1. Ca2TeO5 (space group C2/c): r²SCAN incompressibility 120 GPa
2. calcium palladium silicide Ca2PdSi (space group Amm2, no. 38): r²SCAN incompressibility 49 GPa
3. MgGeAsP (space group I212121, no. 24): r2SCAN+rVV10 incompressibility 67 GPa
4. Sc-Au-Al compound Sc4AuAl3 (space group P4/mmm, no. 123): r²SCAN incompressibility 88 GPa
5. barium niobium oxide Ba3Nb5O15 (space group P4/mbm, no. 127): r²SCAN incompressibility 171 GPa
6. CuAlSeS (space group Pmm2, no. 25): r2SCAN+rVV10 incompressibility 84 GPa
7. CrSb2 (chromium diantimonide) (space group Pnnm, no. 58): r²SCAN incompressibility 67 GPa [experimental value: CrSb2 (I4/mcm): bulk modulus 77 GPa (synchrotron powder XRD in a diamond anvil cell)]
8. Dy-V-Ga compound DyV2Ga4 (space group I4/mmm, no. 139): r²SCAN incompressibility 103 GPa
9. zinc-blende cadmium sulphide (space group F-43m, no. 216), NM calculation: r²SCAN incompressibility 60 GPa [experimental value: CdS (greenockite, P63mc): bulk modulus 62.7 GPa (single crystal, 298 K, adiabatic)]
10. CaAl2O4 (monocalcium aluminate) (space group P63, no. 173): r²SCAN incompressibility 85 GPa
11. Al(SeH)Se (space group Pm): r²SCAN incompressibility 12 GPa
12. ZrInSn (space group I41/amd): r²SCAN incompressibility 89 GPa
13. RbK(OH)2 (space group I4/m, no. 87): r2SCAN+rVV10 incompressibility 28 GPa
14. sodium calcium bromide NaCaBr3 (space group R-3, no. 148): r²SCAN incompressibility 21 GPa
15. HoMnSn2 (space group P21/m): r²SCAN incompressibility 60 GPa
16. gadolinium cobalt germanide Gd3Co2Ge4 (space group C2/m, no. 12): r²SCAN incompressibility 94 GPa
17. Te4O9 (space group R-3): r2SCAN+rVV10 incompressibility 53 GPa
18. Sr2Cu2CoO2Se2 (space group I4/mmm, no. 139): r²SCAN incompressibility 84 GPa
19. CsK2AlO3 (space group C2/m): r²SCAN incompressibility 45 GPa
20. Co2Si (dicobalt silicide) (space group Pnma, no. 62): r²SCAN incompressibility 237 GPa
21. 9R-barium manganite: r2SCAN+U incompressibility 118 GPa
22. V4O7 (space group P-1): r2SCAN+U+rVV10 incompressibility 221 GPa
23. corundum-type titanium sesquioxide: r²SCAN incompressibility 231 GPa [experimental value: bulk modulus 206.44 GPa (α-Al2O3 type, 296 K, isothermal, Hill average of single-crystal constants, ultrasonic pulse)]
24. Y-Fe-Ir compound Y2FeIr3 (space group P63/mmc, no. 194): r²SCAN incompressibility 177 GPa
25. ruthenium iridium oxide Ru7IrO16 (space group Immm, no. 71): r²SCAN incompressibility 265 GPa
26. Fe-Ga compound Fe9Ga (space group R-3m, no. 166): r²SCAN incompressibility 173 GPa
27. indium vanadium fluoride InVF4 (space group C2/c, no. 15): r2SCAN+U incompressibility 34 GPa
28. nickel vanadium oxide NiVO4 (space group C2/c, no. 15): r²SCAN incompressibility 98 GPa
29. Ca2TiSiO6 (space group Fm-3m): r²SCAN incompressibility 218 GPa [experimental value: bulk modulus 188 GPa (ultrasonic interferometry)]
30. strontium nickel nitride Sr3Ni7N4 (space group Immm, no. 71): r²SCAN incompressibility 105 GPa
31. sodium silver sulfide NaAgS5 (space group P2/c, no. 13): r²SCAN incompressibility 18 GPa
32. Ti2PdCu2 (space group Immm): r²SCAN incompressibility 152 GPa